Calculated properties

We ran QSGW with the vertex on CsNbB2O6 (Pmn21) (r²SCAN-relaxed geometry) and found that its calculated band gap Eg is 6.65 eV.
In the lab, K2Ti6O13 (C2/m) shows a band gap of 3.5 eV (powder). We ran vdW-DF-cx on jeppeite (potassium hexatitanate) and found that its calculated band gap Eg is 2.89 eV.
When Sb2Te2Se (R-3m) is measured, the band gap is 0.34 eV (296 K, optical transmission). We ran r²SCAN0 on tetradymite-type Sb2Te2Se and found that its calculated band gap Eg is 1.16 eV.
As measured, IrAs2 (P21/c) has an optical gap of 1.0 eV (arsenopyrite type, powder, 298 K, approximate value, diffuse reflectance). We ran LC-ωPBE on iridarsenite (iridium diarsenide) (r²SCAN-relaxed geometry) and found that its calculated band gap Eg is 5.49 eV.
Experimentally, CsGeI3 (R3m) has a band gap of 1.74 eV (300 K, band-edge photoluminescence peak). We ran HSE06 with spin-orbit coupling on rhombohedral perovskite cesium germanium triiodide (structure from r2SCAN with the rVV10 vdW correction) and found that its calculated band gap Eg is 0.96 eV.
Measurements on Rh2O3 (R-3c) find an optical gap of 1.22 eV (Rh2O3-I, corundum, indirect, weak transition near 830 nm, reflectance). When corundum-type rhodium sesquioxide (r²SCAN-relaxed geometry) is calculated with r²SCANh, the calculated band gap Eg is 2.00 eV.
We ran AM05 on BaHgS2 (Pmc21) and found that its calculated band gap Eg is 1.20 eV.
In experiments on SrAl2O4 (P21), the optical gap is 6.5 eV (onset of fundamental absorption in VUV spectra). We ran DD-RSH-CAM with spin-orbit coupling on strontium aluminate (P21) (r²SCAN-relaxed geometry) and found that its calculated band gap Eg is 8.29 eV.